Calculated properties

TPSS predicts that the Mg-Rh-Al compound Mg₂RhAl (P6₃/mmc) has an atomic volume of 17.6 A^3/atom.
r2SCAN meta-GGA predicts that the Hf-W-Mn compound HfWMn₄ (P-3m1) has an atomic volume of 12.9 A^3/atom.
PBEsol+DMFT predicts that VSn₂PtS₈ (vanadium tin platinum sulfide) (P2/m) has a maximum PM-phase persistent d-shell moment of 1.004 μB, a maximum equal-time d-shell moment of 1.936 μB and a quasiparticle mass enhancement of 2.023.
DFT (PBEsol) predicts that CsTmS₂ (cesium thulium sulfide) (R-3m) (+1% biaxial strain parallel to (0001)) has a cell length a of 4.064 Å, a c of 23.46 Å, a ρ of 5.432 g cm⁻³, a ⟨dNN⟩ of 2.908 Å, a shortest bond length from Cs to its first coordination sphere of 3.439 Å and a longest Cs bond length in the first coordination shell of 3.439 Å. Experimentally, unstrained CsTmS2 (R-3m) has a = 4.022, c = 23.941 Å.
HSE12s gives BaCa3Rh6Cu2 (R3m) (-1.2% uniaxial strain along [0001]) a mean density of states in a window of roughly ±0.4 eV centred on EF of 0.580 states/eV per atom, an E(ε) − E(0) of 1.043 meV per atom and a uniaxial normal stress (compression negative) of -1.559 GPa.
HSE06 hybrid DFT gives the Ti-V-Ir compound TiVIr₆ (P-6m2) an atomic volume of 13.8 A^3/atom.
DFT-LDA gives RbInBiH (rubidium indium bismuth hydride) (P3m1) a Voigt–Reuss–Hill shear modulus of 14.48 GPa, an isotropic Young's modulus in the Voigt–Reuss–Hill (VRH) scheme of 36.27 GPa, a C11 of 62.81 GPa, a C12 of 21.37 GPa and a C13 of 14.31 GPa.
r2SCAN meta-GGA predicts that CsRbCu₆Se₄ (cesium rubidium copper selenide) (Cm) has an electron effective mass m* of 0.20 mₑ.
DD-r²SCANH predicts that CaTiF₆ (calcium titanium fluoride) (Fm-3m) has a calculated band gap Eg of 10.78 eV.
vdW-DF-cx gives MoGeO₄ (P-42₁m) a total magnetic moment per atom of 0.25 μB/atom.
r²SCAN+D3(BJ) gives AgCN (R3m) (-0.5% biaxial strain parallel to (11-20)) (remark: doubtful: it relaxed to a cell whose proportions differ from the given one's by over 8%) a mh* (harmonic average over directions) of 1.349 mₑ, an E(ε) − E(0) of 0.663 meV per atom and a mean in-plane stress σ∥ (positive = tensile) of -1.167 GPa.
DFT (PBEsol) gives the Fe-Co compound Fe₃Co (P2/m) an average nearest-neighbor distance at the 8-coordinate Co site of 2.435 Å.